TlCoBiCl₆(112̄0) surface (space group P312, no. 149), 13.4 Å slab | HISS | magnetization M: 0.33 μB/atom
Mn₄FePtNi₄ (space group P4/m, no. 83) | WC | magnetization M: 2.08 μB/atom
HfMoSn₂Se₈ (space group C2/m, no. 12) | DFT-PBEsol (remark: not the ground state) | magnetization M: 0.00 μB/atom
Co2Ni2Cu3 (space group R-3m), (0001) surface, 14.3 Å film | DFT-PBEsol | magnetization M: 0.68 μB/atom
ZrTaCo₄ (space group F4̄3m, no. 216) | DFT-HSE06 | magnetization M: 0.62 μB/atom
RuIr₂Co₂, (0001)-oriented film, ca. 10 Å thick, in the ordered crystal's own setting, outermost Ir sites occupied by Cu | DFT-PBEsol (remark: doubtful) | magnetization M: 0.46 μB/atom
FeIr2 (space group C2/m) | HSE12s (remark: not the ground state) | magnetization M: 1.44 μB/atom
B19 TiAu | DFT-HSE06 | magnetization M: 0.65 μB/atom
tetragonal Rh₂CoSb | DFT-r2SCAN | magnetization M: 0.55 μB/atom; vs lab value: saturation moment per atom 0.65 μB (tetragonal D0_22 Heusler, single crystal, 2 K, magnetometry)
NbV₂S₆ (space group P3̄1m, no. 162) | LDA+SOC | magnetization M: 0.11 μB/atom
Co₂Pt₂NiAl (space group C2/m, no. 12) | MS-B86bl | magnetization M: 0.74 μB/atom
TiNbI₆ (space group C2/m, no. 12) | rev-vdW-DF2 | magnetization M: 0.02 μB/atom